DFT results

With HSE06@PBE, we obtain for α-trimagnesium diantimonide (pressure: 4 GPa) a computed bandgap energy of 0.52 eV. Measurements on Mg3Sb2 (P-3m1) at ambient pressure find a band gap of 0.82 eV (0 K).
With DFT (r2SCAN), we obtain for B1 yttrium monoarsenide (-4.5% (001) biaxial strain) a volume per atom of 22.8 A^3/atom. When unstrained YAs (Fm-3m) is measured, the volume is 24.21 Å³/atom (diffraction).
With DFT (PBEsol), we obtain for 2H-LiNbS$_2$ (pressure: 6 GPa) an electron effective mass of 0.49 m0.
With DFT (PBEsol), we obtain for LiPt$_5$ (space group P6/mmm) a softest optical mode frequency at q = 0 (negative if unstable) of -74.96 1/cm.
With DFT-LDA, we obtain for hafnium silicon selenide (HfSiSe) (space group P4/nmm) a formation energy per atom of -1.11 eV/atom.
With DFT (PBE), we obtain for hexagonal WC (space group P-6m2) (+2% biaxial strain in the (0001) plane) a volume per atom of 10.9 A^3/atom. In experiments on unstrained WC (P-6m2), the volume is 10.38 Å³/atom (diffraction).
With DFT-LDA, we obtain for Al2AsSb (space group P-4m2) (+1.2% uniaxial strain along [001]) a strain energy of 0.734 meV/atom and a σ (uniaxial, tension positive) of 0.789 GPa.
With revTPSS, we obtain for delafossite CuRhO$_2$ a computed bandgap energy of 0.79 eV. When it is measured, the band gap is 1.9 eV (3-layer polytype, powder, absorption edge in diffuse reflectance).